Calculated properties

* Ge1 Si1 in P2_1: DFT (r2SCAN) κ_ph,a (300 K, r2SCAN BTE) 33.32 W/(m K), κ_lat,b (300 K, BTE, r2SCAN) 34.69 W/(m K), c-axis κ_lat at 300 K from first-principles Boltzmann transport (r²SCAN) 32.18 W/(m K), mean free path above which phonons carry half of the heat at 300 K (Boltzmann transport, r²SCAN) 755.5 nm, Tr(κ_L)/3 of the isotopically pure material at 300 K (BTE, r2SCAN functional) 36.19 W/(m K), four-phonon contribution to the total scattering rate of heat-carrying phonons at 300 K (BTE, r2SCAN) 4.9 %
* Co1 Cu1 Hf2 Sn2 in P-42c: DFT (r2SCAN) κ_ph,a (300 K, r2SCAN BTE) 11.46 W/(m K), κ_lat,b (300 K, BTE, r2SCAN) 11.46 W/(m K), c-axis κ_lat at 300 K from first-principles Boltzmann transport (r²SCAN) 12.02 W/(m K), mean free path above which phonons carry half of the heat at 300 K (Boltzmann transport, r²SCAN) 96.0 nm, Tr(κ_L)/3 of the isotopically pure material at 300 K (BTE, r2SCAN functional) 11.87 W/(m K), four-phonon contribution to the total scattering rate of heat-carrying phonons at 300 K (BTE, r2SCAN) 2.6 %
* alpha-B2O3 in P3121: DFT (r2SCAN) κ_ph,a (300 K, r2SCAN BTE) 10.98 W/(m K), κ_lat,b (300 K, BTE, r2SCAN) 10.98 W/(m K), c-axis κ_lat at 300 K from first-principles Boltzmann transport (r²SCAN) 5.08 W/(m K), mean free path above which phonons carry half of the heat at 300 K (Boltzmann transport, r²SCAN) 13.9 nm, Tr(κ_L)/3 of the isotopically pure material at 300 K (BTE, r2SCAN functional) 9.35 W/(m K), four-phonon contribution to the total scattering rate of heat-carrying phonons at 300 K (BTE, r2SCAN) 13.2 % [lab value: B2O3 (amorphous): thermal conductivity = 0.58 W/(m K) (300 K)]
* SrPt4P6 in C2/c: DFT (r2SCAN) κ_ph,a (300 K, r2SCAN BTE) 14.67 W/(m K), κ_lat,b (300 K, BTE, r2SCAN) 15.80 W/(m K), c-axis κ_lat at 300 K from first-principles Boltzmann transport (r²SCAN) 12.80 W/(m K), mean free path above which phonons carry half of the heat at 300 K (Boltzmann transport, r²SCAN) 92.4 nm, Tr(κ_L)/3 of the isotopically pure material at 300 K (BTE, r2SCAN functional) 14.57 W/(m K), four-phonon contribution to the total scattering rate of heat-carrying phonons at 300 K (BTE, r2SCAN) 3.7 %
* In6 Mo1 O12 in R-3: DFT (r2SCAN) κ_ph,a (300 K, r2SCAN BTE) 2.07 W/(m K), κ_lat,b (300 K, BTE, r2SCAN) 2.07 W/(m K), c-axis κ_lat at 300 K from first-principles Boltzmann transport (r²SCAN) 2.48 W/(m K), mean free path above which phonons carry half of the heat at 300 K (Boltzmann transport, r²SCAN) 12.9 nm, Tr(κ_L)/3 of the isotopically pure material at 300 K (BTE, r2SCAN functional) 2.21 W/(m K), four-phonon contribution to the total scattering rate of heat-carrying phonons at 300 K (BTE, r2SCAN) 11.0 %
* Br1 Cl1 Na2 Rb2 Sb2 Sn2 in P-3m1: r2SCAN+rVV10 κ_ph,a (300 K, r2SCAN BTE) 1.48 W/(m K), κ_lat,b (300 K, BTE, r2SCAN) 1.48 W/(m K), c-axis κ_lat at 300 K from first-principles Boltzmann transport (r²SCAN) 0.78 W/(m K), mean free path above which phonons carry half of the heat at 300 K (Boltzmann transport, r²SCAN) 11.3 nm, Tr(κ_L)/3 of the isotopically pure material at 300 K (BTE, r2SCAN functional) 1.26 W/(m K), four-phonon contribution to the total scattering rate of heat-carrying phonons at 300 K (BTE, r2SCAN) 15.7 %
* SnGeTe2 in R3m: DFT (r2SCAN) κ_ph,a (300 K, r2SCAN BTE) 1.50 W/(m K), κ_lat,b (300 K, BTE, r2SCAN) 1.50 W/(m K), c-axis κ_lat at 300 K from first-principles Boltzmann transport (r²SCAN) 0.86 W/(m K), mean free path above which phonons carry half of the heat at 300 K (Boltzmann transport, r²SCAN) 12.0 nm, Tr(κ_L)/3 of the isotopically pure material at 300 K (BTE, r2SCAN functional) 1.29 W/(m K), four-phonon contribution to the total scattering rate of heat-carrying phonons at 300 K (BTE, r2SCAN) 13.5 %
* Ag2 Be1 Ge1 O4 in I-4: DFT (r2SCAN) κ_ph,a (300 K, r2SCAN BTE) 1.94 W/(m K), κ_lat,b (300 K, BTE, r2SCAN) 1.94 W/(m K), c-axis κ_lat at 300 K from first-principles Boltzmann transport (r²SCAN) 1.25 W/(m K), mean free path above which phonons carry half of the heat at 300 K (Boltzmann transport, r²SCAN) 3.8 nm, Tr(κ_L)/3 of the isotopically pure material at 300 K (BTE, r2SCAN functional) 1.71 W/(m K), four-phonon contribution to the total scattering rate of heat-carrying phonons at 300 K (BTE, r2SCAN) 32.6 %
* scheelite-type zirconium silicate: DFT (r2SCAN) κ_ph,a (300 K, r2SCAN BTE) 18.24 W/(m K), κ_lat,b (300 K, BTE, r2SCAN) 18.24 W/(m K), c-axis κ_lat at 300 K from first-principles Boltzmann transport (r²SCAN) 12.13 W/(m K), mean free path above which phonons carry half of the heat at 300 K (Boltzmann transport, r²SCAN) 53.3 nm, Tr(κ_L)/3 of the isotopically pure material at 300 K (BTE, r2SCAN functional) 16.52 W/(m K), four-phonon contribution to the total scattering rate of heat-carrying phonons at 300 K (BTE, r2SCAN) 1.9 % [lab value: ZrSiO4 (zircon, I41/amd): thermal conductivity = 0.0401 W/(cm K) (single crystal, in the basal plane, 318.7 K, natural crystal with some impurity), thermal conductivity = 4.05 W/(m K) (single crystal, along c, 311 K, natural mineral, high vacuum apparatus)]
* ZnGa4ON4 in P63mc: DFT (r2SCAN) κ_ph,a (300 K, r2SCAN BTE) 88.05 W/(m K), κ_lat,b (300 K, BTE, r2SCAN) 88.05 W/(m K), c-axis κ_lat at 300 K from first-principles Boltzmann transport (r²SCAN) 49.67 W/(m K), mean free path above which phonons carry half of the heat at 300 K (Boltzmann transport, r²SCAN) 235.9 nm, Tr(κ_L)/3 of the isotopically pure material at 300 K (BTE, r2SCAN functional) 83.93 W/(m K), four-phonon contribution to the total scattering rate of heat-carrying phonons at 300 K (BTE, r2SCAN) 4.8 %
* As2 Cd1 Mg2 in I4_1/acd: DFT (r2SCAN) κ_ph,a (300 K, r2SCAN BTE) 1.30 W/(m K), κ_lat,b (300 K, BTE, r2SCAN) 1.30 W/(m K), c-axis κ_lat at 300 K from first-principles Boltzmann transport (r²SCAN) 1.26 W/(m K), mean free path above which phonons carry half of the heat at 300 K (Boltzmann transport, r²SCAN) 103.0 nm, Tr(κ_L)/3 of the isotopically pure material at 300 K (BTE, r2SCAN functional) 1.29 W/(m K), four-phonon contribution to the total scattering rate of heat-carrying phonons at 300 K (BTE, r2SCAN) 8.2 %
* B2 O6 Rh1 Y1 in C2/c: DFT (r2SCAN) κ_ph,a (300 K, r2SCAN BTE) 14.59 W/(m K), κ_lat,b (300 K, BTE, r2SCAN) 11.06 W/(m K), c-axis κ_lat at 300 K from first-principles Boltzmann transport (r²SCAN) 11.25 W/(m K), mean free path above which phonons carry half of the heat at 300 K (Boltzmann transport, r²SCAN) 75.2 nm, Tr(κ_L)/3 of the isotopically pure material at 300 K (BTE, r2SCAN functional) 12.40 W/(m K), four-phonon contribution to the total scattering rate of heat-carrying phonons at 300 K (BTE, r2SCAN) 4.5 %
* ZrSn3O8 in P2/c: DFT (r2SCAN) κ_ph,a (300 K, r2SCAN BTE) 15.49 W/(m K), κ_lat,b (300 K, BTE, r2SCAN) 13.07 W/(m K), c-axis κ_lat at 300 K from first-principles Boltzmann transport (r²SCAN) 16.86 W/(m K), mean free path above which phonons carry half of the heat at 300 K (Boltzmann transport, r²SCAN) 71.6 nm, Tr(κ_L)/3 of the isotopically pure material at 300 K (BTE, r2SCAN functional) 15.46 W/(m K), four-phonon contribution to the total scattering rate of heat-carrying phonons at 300 K (BTE, r2SCAN) 3.0 %
* wurtzite AlN in P63mc: DFT (r2SCAN) κ_ph,a (300 K, r2SCAN BTE) 349.45 W/(m K), κ_lat,b (300 K, BTE, r2SCAN) 349.45 W/(m K), c-axis κ_lat at 300 K from first-principles Boltzmann transport (r²SCAN) 311.56 W/(m K), mean free path above which phonons carry half of the heat at 300 K (Boltzmann transport, r²SCAN) 272.6 nm, Tr(κ_L)/3 of the isotopically pure material at 300 K (BTE, r2SCAN functional) 337.14 W/(m K), four-phonon contribution to the total scattering rate of heat-carrying phonons at 300 K (BTE, r2SCAN) 2.1 % [lab value: thermal conductivity = 180 W/(m K) (substrate ceramic), thermal conductivity = 285 W/(m K) (300 K)]
* Hg1 O4 Zn3 in Pmn2_1: DFT (r2SCAN) κ_ph,a (300 K, r2SCAN BTE) 4.65 W/(m K), κ_lat,b (300 K, BTE, r2SCAN) 3.48 W/(m K), c-axis κ_lat at 300 K from first-principles Boltzmann transport (r²SCAN) 5.41 W/(m K), mean free path above which phonons carry half of the heat at 300 K (Boltzmann transport, r²SCAN) 13.1 nm, Tr(κ_L)/3 of the isotopically pure material at 300 K (BTE, r2SCAN functional) 4.64 W/(m K), four-phonon contribution to the total scattering rate of heat-carrying phonons at 300 K (BTE, r2SCAN) 20.0 %
* Pt2TiO6 in P42/mnm: DFT (r2SCAN) κ_ph,a (300 K, r2SCAN BTE) 24.93 W/(m K), κ_lat,b (300 K, BTE, r2SCAN) 24.93 W/(m K), c-axis κ_lat at 300 K from first-principles Boltzmann transport (r²SCAN) 32.72 W/(m K), mean free path above which phonons carry half of the heat at 300 K (Boltzmann transport, r²SCAN) 82.3 nm, Tr(κ_L)/3 of the isotopically pure material at 300 K (BTE, r2SCAN functional) 27.83 W/(m K), four-phonon contribution to the total scattering rate of heat-carrying phonons at 300 K (BTE, r2SCAN) 3.6 %
* Au1 Cd1 Cu1 Si1 Te4 in Pc: r2SCAN+rVV10 κ_ph,a (300 K, r2SCAN BTE) 0.55 W/(m K), κ_lat,b (300 K, BTE, r2SCAN) 0.42 W/(m K), c-axis κ_lat at 300 K from first-principles Boltzmann transport (r²SCAN) 0.43 W/(m K), mean free path above which phonons carry half of the heat at 300 K (Boltzmann transport, r²SCAN) 19.8 nm, Tr(κ_L)/3 of the isotopically pure material at 300 K (BTE, r2SCAN functional) 0.48 W/(m K), four-phonon contribution to the total scattering rate of heat-carrying phonons at 300 K (BTE, r2SCAN) 27.8 %
* Al3 Cu1 Sb2 Te2 in P-4m2: DFT (r2SCAN) κ_ph,a (300 K, r2SCAN BTE) 16.07 W/(m K), κ_lat,b (300 K, BTE, r2SCAN) 16.07 W/(m K), c-axis κ_lat at 300 K from first-principles Boltzmann transport (r²SCAN) 8.64 W/(m K), mean free path above which phonons carry half of the heat at 300 K (Boltzmann transport, r²SCAN) 121.1 nm, Tr(κ_L)/3 of the isotopically pure material at 300 K (BTE, r2SCAN functional) 14.01 W/(m K), four-phonon contribution to the total scattering rate of heat-carrying phonons at 300 K (BTE, r2SCAN) 17.0 %
* defect chalcopyrite CdGa2Te4 in I-4: r2SCAN+rVV10 κ_ph,a (300 K, r2SCAN BTE) 3.32 W/(m K), κ_lat,b (300 K, BTE, r2SCAN) 3.32 W/(m K), c-axis κ_lat at 300 K from first-principles Boltzmann transport (r²SCAN) 3.84 W/(m K), mean free path above which phonons carry half of the heat at 300 K (Boltzmann transport, r²SCAN) 76.8 nm, Tr(κ_L)/3 of the isotopically pure material at 300 K (BTE, r2SCAN functional) 3.55 W/(m K), four-phonon contribution to the total scattering rate of heat-carrying phonons at 300 K (BTE, r2SCAN) 10.0 %
* hexagonal perovskite Ba5Nb4O15: DFT (r2SCAN) κ_ph,a (300 K, r2SCAN BTE) 2.92 W/(m K), κ_lat,b (300 K, BTE, r2SCAN) 2.92 W/(m K), c-axis κ_lat at 300 K from first-principles Boltzmann transport (r²SCAN) 2.04 W/(m K), mean free path above which phonons carry half of the heat at 300 K (Boltzmann transport, r²SCAN) 22.7 nm, Tr(κ_L)/3 of the isotopically pure material at 300 K (BTE, r2SCAN functional) 2.63 W/(m K), four-phonon contribution to the total scattering rate of heat-carrying phonons at 300 K (BTE, r2SCAN) 8.9 %
* CsKIn2Sb8 in C2: r2SCAN+rVV10 κ_ph,a (300 K, r2SCAN BTE) 1.23 W/(m K), κ_lat,b (300 K, BTE, r2SCAN) 0.69 W/(m K), c-axis κ_lat at 300 K from first-principles Boltzmann transport (r²SCAN) 0.32 W/(m K), mean free path above which phonons carry half of the heat at 300 K (Boltzmann transport, r²SCAN) 16.6 nm, Tr(κ_L)/3 of the isotopically pure material at 300 K (BTE, r2SCAN functional) 0.73 W/(m K), four-phonon contribution to the total scattering rate of heat-carrying phonons at 300 K (BTE, r2SCAN) 17.0 %
* Ga1 Ir1 Se3 in P-3m1: r2SCAN+rVV10 (remark: without scattering by electrons) κ_ph,a (300 K, r2SCAN BTE) 26.88 W/(m K), κ_lat,b (300 K, BTE, r2SCAN) 26.88 W/(m K), c-axis κ_lat at 300 K from first-principles Boltzmann transport (r²SCAN) 1.05 W/(m K), Tr(κ_L)/3 of the isotopically pure material at 300 K (BTE, r2SCAN functional) 19.11 W/(m K), LTC in the direction of easiest heat flow at 300 K from the phonon Boltzmann equation at the r2SCAN level 26.88 W/(m K)
* Be2SeS in P-42c: DFT (r2SCAN) κ_ph,a (300 K, r2SCAN BTE) 53.28 W/(m K), κ_lat,b (300 K, BTE, r2SCAN) 53.28 W/(m K), c-axis κ_lat at 300 K from first-principles Boltzmann transport (r²SCAN) 51.44 W/(m K), mean free path above which phonons carry half of the heat at 300 K (Boltzmann transport, r²SCAN) 359.0 nm, Tr(κ_L)/3 of the isotopically pure material at 300 K (BTE, r2SCAN functional) 62.90 W/(m K), four-phonon contribution to the total scattering rate of heat-carrying phonons at 300 K (BTE, r2SCAN) 3.4 %
* Ba2 Cs1 O8 Tl1 V2 in P2_1: DFT (r2SCAN) κ_ph,a (300 K, r2SCAN BTE) 0.47 W/(m K), κ_lat,b (300 K, BTE, r2SCAN) 0.56 W/(m K), c-axis κ_lat at 300 K from first-principles Boltzmann transport (r²SCAN) 0.59 W/(m K), mean free path above which phonons carry half of the heat at 300 K (Boltzmann transport, r²SCAN) 2.0 nm, Tr(κ_L)/3 of the isotopically pure material at 300 K (BTE, r2SCAN functional) 0.54 W/(m K), four-phonon contribution to the total scattering rate of heat-carrying phonons at 300 K (BTE, r2SCAN) 22.2 %
* BeSiN2 (beryllium silicon nitride) in Pmc2_1: DFT (r2SCAN) κ_ph,a (300 K, r2SCAN BTE) 274.28 W/(m K), κ_lat,b (300 K, BTE, r2SCAN) 142.18 W/(m K), c-axis κ_lat at 300 K from first-principles Boltzmann transport (r²SCAN) 170.25 W/(m K), mean free path above which phonons carry half of the heat at 300 K (Boltzmann transport, r²SCAN) 171.7 nm, Tr(κ_L)/3 of the isotopically pure material at 300 K (BTE, r2SCAN functional) 206.78 W/(m K), four-phonon contribution to the total scattering rate of heat-carrying phonons at 300 K (BTE, r2SCAN) 2.2 %
* Al4 As4 Cd1 S1 in R3m: DFT (r2SCAN) κ_ph,a (300 K, r2SCAN BTE) 25.34 W/(m K), κ_lat,b (300 K, BTE, r2SCAN) 25.34 W/(m K), c-axis κ_lat at 300 K from first-principles Boltzmann transport (r²SCAN) 8.47 W/(m K), mean free path above which phonons carry half of the heat at 300 K (Boltzmann transport, r²SCAN) 91.3 nm, Tr(κ_L)/3 of the isotopically pure material at 300 K (BTE, r2SCAN functional) 19.95 W/(m K), four-phonon contribution to the total scattering rate of heat-carrying phonons at 300 K (BTE, r2SCAN) 15.0 %
* chalcopyrite zinc tin phosphide in I-42d: DFT (r2SCAN) κ_ph,a (300 K, r2SCAN BTE) 37.97 W/(m K), κ_lat,b (300 K, BTE, r2SCAN) 37.97 W/(m K), c-axis κ_lat at 300 K from first-principles Boltzmann transport (r²SCAN) 38.88 W/(m K), mean free path above which phonons carry half of the heat at 300 K (Boltzmann transport, r²SCAN) 411.2 nm, Tr(κ_L)/3 of the isotopically pure material at 300 K (BTE, r2SCAN functional) 43.74 W/(m K), four-phonon contribution to the total scattering rate of heat-carrying phonons at 300 K (BTE, r2SCAN) 14.2 % [lab value: thermal conductivity = 4.2 W/(m K) (polycrystal, 300 K, flash thermal diffusivity)]
* ZnSnSbP in Cc: r2SCAN+rVV10 κ_ph,a (300 K, r2SCAN BTE) 13.44 W/(m K), κ_lat,b (300 K, BTE, r2SCAN) 13.20 W/(m K), c-axis κ_lat at 300 K from first-principles Boltzmann transport (r²SCAN) 13.46 W/(m K), mean free path above which phonons carry half of the heat at 300 K (Boltzmann transport, r²SCAN) 182.6 nm, Tr(κ_L)/3 of the isotopically pure material at 300 K (BTE, r2SCAN functional) 14.11 W/(m K), four-phonon contribution to the total scattering rate of heat-carrying phonons at 300 K (BTE, r2SCAN) 13.0 %
* La2 Se5 Zr1 in Pnma: r2SCAN+rVV10 κ_ph,a (300 K, r2SCAN BTE) 1.17 W/(m K), κ_lat,b (300 K, BTE, r2SCAN) 1.99 W/(m K), c-axis κ_lat at 300 K from first-principles Boltzmann transport (r²SCAN) 1.72 W/(m K), mean free path above which phonons carry half of the heat at 300 K (Boltzmann transport, r²SCAN) 17.9 nm, Tr(κ_L)/3 of the isotopically pure material at 300 K (BTE, r2SCAN functional) 1.65 W/(m K), four-phonon contribution to the total scattering rate of heat-carrying phonons at 300 K (BTE, r2SCAN) 11.0 %
* Se2S in C2: r2SCAN+rVV10 κ_ph,a (300 K, r2SCAN BTE) 0.52 W/(m K), κ_lat,b (300 K, BTE, r2SCAN) 0.56 W/(m K), c-axis κ_lat at 300 K from first-principles Boltzmann transport (r²SCAN) 2.25 W/(m K), mean free path above which phonons carry half of the heat at 300 K (Boltzmann transport, r²SCAN) 9.6 nm, Tr(κ_L)/3 of the isotopically pure material at 300 K (BTE, r2SCAN functional) 1.12 W/(m K), four-phonon contribution to the total scattering rate of heat-carrying phonons at 300 K (BTE, r2SCAN) 11.4 %
* Cu1 Ga3 P2 Se2 in P-4m2: DFT (r2SCAN) κ_ph,a (300 K, r2SCAN BTE) 12.40 W/(m K), κ_lat,b (300 K, BTE, r2SCAN) 12.40 W/(m K), c-axis κ_lat at 300 K from first-principles Boltzmann transport (r²SCAN) 6.71 W/(m K), mean free path above which phonons carry half of the heat at 300 K (Boltzmann transport, r²SCAN) 163.6 nm, Tr(κ_L)/3 of the isotopically pure material at 300 K (BTE, r2SCAN functional) 10.71 W/(m K), four-phonon contribution to the total scattering rate of heat-carrying phonons at 300 K (BTE, r2SCAN) 13.3 %
* Ba1 O6 Sr5 in C2/m: DFT (r2SCAN) κ_ph,a (300 K, r2SCAN BTE) 4.91 W/(m K), κ_lat,b (300 K, BTE, r2SCAN) 4.74 W/(m K), c-axis κ_lat at 300 K from first-principles Boltzmann transport (r²SCAN) 4.92 W/(m K), mean free path above which phonons carry half of the heat at 300 K (Boltzmann transport, r²SCAN) 55.4 nm, Tr(κ_L)/3 of the isotopically pure material at 300 K (BTE, r2SCAN functional) 4.84 W/(m K), four-phonon contribution to the total scattering rate of heat-carrying phonons at 300 K (BTE, r2SCAN) 8.4 %